Compound & Space group & System & Functional & Remark & Result & experiment \\
\hline
tetragonal intermetallic Sc$_{2}$FeAg(110) surface & P4/mmm & film 6.6 angstroms in thickness & DFT-HSE06 & doubtful & average DOS within approximately ±0.2 eV of the Fermi level 0.635 states/eV per atom & - \\
hexagonal yttrium nickel germanide (YNi$_{2}$Ge) & P6$_{3}$/mmc & - & DFT-HSE06 & - & average DOS within approximately ±0.2 eV of the Fermi level 0.473 states/eV per atom & - \\
rhombohedral In$_{7}$P$_{2}$As$_{4}$Sb & R3m & neutral antimony on the arsenic site (site 3 of 4), relative to the pure elements, supercell of 42 atoms & DFT (LDA) & doubtful: it includes the strain energy of another functional's geometry & defect formation energy 0.22 eV & - \\
trigonal intermetallic Y$_{3}$NiSn$_{5}$ & P31m & neutral vacancy on the tin sublattice (9-fold site), relative to the pure elements, supercell of 27 atoms & MACE-MPA-0 (machine-learned potential) & - & defect formation energy 0.66 eV & - \\
chalcopyrite CuGaS$_{2}$ & - & selenium substitutional on gallium, doped with 10% selenium & DFT-r2SCAN & - & cell length a 5.332 angstrom; unit-cell edge length c 10.63 angstrom; avg. dopant–NN distance (4 neighbors) 2.593 angstrom; volume change per atom 1.647 % & - \\
monoclinic intermetallic Ta$_{2}$RuPt(001) surface & C2/m & film 9.7 angstroms in thickness & HISS+SOC & - & calculated electronic band gap 0.00 eV & - \\
tetragonal magnesium rhodium germanide (Mg$_{4}$Rh$_{5}$Ge) & P4/mmm & (110)-oriented surface, film 8.6 angstroms in thickness & BLYP & doubtful: it includes the strain energy of another functional's geometry & surface energy per unit area 1.07 J/m^2 & - \\
rhombohedral CdZn$_{4}$SeTe$_{4}$(11$\bar{2}$0) surface & R3m & film 6.4 angstroms in thickness & PET-OMat-S+D3(BJ) (machine-learned potential) & - & surface energy per unit area 0.42 J/m^2 & - \\
AgCuCdGeSe4 & I-4 & Zn substituting for Ag, 1 in 4 & DFT-HSE06 & doubtful & calculated maximum bandgap in the neighbourhood of the Fermi energy 0.638 eV & - \\
scandium tin nitride (Sc$_{2}$SnN) & - & film with its surfaces parallel to the (11$\bar{2}$0) planes, thickness: approx. 10 Å, indexing: ordered cell & HSEsol & - & average DOS within approximately ±0.2 eV of the Fermi level 0.355 states/eV per atom & - \\
orthorhombic intermetallic Ca$_{2}$Zn$_{3}$ & Immm & - & DFT-PBEsol & - & average DOS within approximately ±0.2 eV of the Fermi level 0.583 states/eV per atom & - \\
Sr2Ag6In & P-3m1 & - & DFT-PBEsol & - & wavenumber of the lowest-lying optical phonon at the Brillouin zone centre (negative if imaginary) 64.08 cm^-1 & - \\
orthorhombic Cd$_{3}$ZnSe$_{2}$Te$_{2}$ & Pmm2 & - & WC & - & calculated maximum bandgap in the neighbourhood of the Fermi energy 0.335 eV; calculated occupied-unoccupied gap 0.335 eV & - \\
SrCu2O3 & Cmmm & - & DFT-r2SCAN & - & cell length a 3.934 angstrom; b-axis length 11.46 angstrom; unit-cell edge length c 3.511 angstrom & a = 3.931, b = 11.563, c = 3.493 Å (powder, diffraction, on the paper's own axes) \\
tetragonal Cs$_{2}$InCrI$_{5}$Cl & I4mm & - & HISS & not the ground state; doubtful: it includes the strain energy of another functional's geometry & mixing energy relative to Cs$_{2}$InCrCl$_{6}$ and Cs$_{2}$InCrI$_{6}$ in the Fm$\bar{3}$m structure 6.217 meV per atom & - \\
RhPt2Zn & R-3m & - & DFT-HSE06 & - & calculated electronic band gap 0.00 eV & - \\
orthorhombic VW$_{2}$GeSi$_{5}$ & Fmm2 & - & PET-MAD-S 1.6 (machine-learned potential) & - & cell volume per atom 13.3 Å³/atom & - \\
U3H2O10 & P-1 & P substituting for O (site 5 of 5), 1 in 20 & SevenNet-l3i5 (machine-learned potential) & - & substitution energy 5.36 eV & - \\
Cr2CoGe & F-43m & - & DFT-PBEsol & doubtful & cell volume per atom 11.5 Å³/atom & - \\
monoclinic AlNbO$_{4}$ & - & cadmium substitutional on aluminum, site fraction 1/6 & r2SCAN+D3(BJ)-ATM & - & calculated maximum bandgap in the neighbourhood of the Fermi energy 3.176 eV; calculated occupied-unoccupied gap 0.569 eV & - \\
monoclinic Sn$_{2}$Ge$_{2}$S$_{3}$Se$_{5}$ & Pm & two-dimensional crystal, 2L & HSE06+D3 & - & calculated electronic band gap 1.06 eV & - \\
intermetallic BaSr$_{2}$Zn & - & film with its surfaces parallel to the (110) planes, thickness: approx. 8 Å, indexing: ordered cell & optB88-vdW & - & calculated electronic band gap 0.00 eV & - \\
TaMoRuCo5 & Amm2 & - & DFT (LDA) & doubtful: it includes the strain energy of another functional's geometry & formation energy -0.21 eV/atom & - \\
orthorhombic intermetallic Pt$_{5}$Al(010) surface & Cmmm & film 11.7 angstroms in thickness & DFT (LDA) & doubtful: it includes the strain energy of another functional's geometry & surface energy per unit area 2.17 J/m^2 & - \\
NiAs-type TiSe & P63/mmc & Bi substituting for Ti, 1 in 18 & mBEEF & doubtful: it includes the strain energy of another functional's geometry & substitution energy 4.52 eV & - \\
triclinic vanadium niobium oxide (VNb$_{4}$O$_{12}$) & P1 & titanium substitutional on niobium (site 2 of 4), site fraction 1/8 & DFT-r2SCAN & - & total spin magnetic moment of the cell 1 Bohr magnetons; maximum site-projected spin moment 0.786 Bohr magnetons & - \\
cubic intermetallic V$_{6}$IrNi & Pm$\bar{3}$ & iron substitutional on iridium, site fraction 1/4 & DFT-r2SCAN & - & substitution energy 1.83 eV & - \\
hexagonal intermetallic Y$_{3}$Pt$_{2}$AgIn$_{3}$ & P$\bar{6}$2m & - & DFT-r2SCAN & - & average DOS within approximately ±0.2 eV of the Fermi level 0.482 states/eV per atom & - \\
tetragonal intermetallic Ta$_{6}$Mo & I4/mmm & vanadium substitutional on tantalum (site 2 of 3), site fraction 1/30 & PET-MAD-S 1.6 (machine-learned potential) & - & substitution energy -0.01 eV & - \\
Ba4Ni & Fdd2 & neutral H interstitial, 30-atom cell & DFT-r2SCAN & - & maximum displacement of a host atom from its unrelaxed position 0.173 angstrom & - \\
orthorhombic intermetallic Ru$_{3}$PtAl$_{4}$ & Pmmm & cadmium substitutional on aluminum (next to 6 Al and 8 Ru), site fraction 1/16 & DFT-PBEsol & - & substitution energy 2.76 eV & - \\
monoclinic AgGaSeSO$_{8}$ & Cm & - & DFT-r2SCAN & doubtful & hole effective mass (harmonic mean over directions) 4.063 m₀ & - \\